{"compound": "NaBiZr2O6", "space_group": "P4mm", "method": "DFT-r2SCAN", "average volume per atom [A^3/atom]": 14.4}
{"compound": "ordered BaZr0.5Ti0.5O3", "space_group": "P4/mmm", "system": "+3% biaxial strain in the (110) plane, other dimensions held", "method": "rigid-ion Morse (force field)", "energy difference ΔE with respect to the unstrained lattice [meV/atom]": 27.16, "⟨σ_∥⟩ (tension positive) [GPa]": 9.633}
{"compound": "PtPdNi2Si4", "space_group": "Pm", "system": "+2% biaxial strain in the (010) plane, other dimensions held", "method": "DFT-PBEsol", "DOS near E_F (about ±0.2 eV) [states/eV per atom]": 0.342, "energy difference ΔE with respect to the unstrained lattice [meV/atom]": 12.45, "⟨σ_∥⟩ (tension positive) [GPa]": 7.302}
{"compound": "As", "space_group": "Pm-3m", "experiment": "As (R-3m): Young's modulus 75.8 GPa", "method": "PET-MAD-S 1.6 (machine-learned potential)", "arithmetic mean of the Voigt and Reuss shear moduli [GPa]": 27.76, "modulus of elasticity (Hill average) [GPa]": 73.89, "single-crystal elastic constant C11 [GPa]": 159.1, "single-crystal elastic constant C12 [GPa]": 29.66, "single-crystal elastic constant C44 [GPa]": 14.45, "ν_VRH": 0.331}
{"compound": "CaGeV2O8", "space_group": "C2/c", "method": "PBE+U", "maximum site-projected spin moment [μB]": 0.000}
{"compound": "CrMn2GaN", "space_group": "P4/mmm", "system": "-1% biaxial strain in the (001) plane", "method": "DFT (LDA)", "DOS near E_F (about ±0.2 eV) [states/eV per atom]": 0.947, "spin polarisation near the Fermi level [%]": 7.64, "maximum site-projected spin moment [μB]": 0.953, "energy difference ΔE with respect to the unstrained lattice [meV/atom]": 3.913, "⟨σ_∥⟩ (tension positive) [GPa]": -6.345}
{"compound": "PdFe", "space_group": "Pm-3m", "method": "DFT-PBE", "remark": "not the ground state", "average volume per atom [A^3/atom]": 14.2}
{"compound": "ordered Mg0.5Zn0.5O", "space_group": "P-6m2", "experiment": "Mg0.5Zn0.5O (alloy, P63mc): band gap 4.5 eV (film)", "method": "PW91", "computed band-gap energy [eV]": 1.32}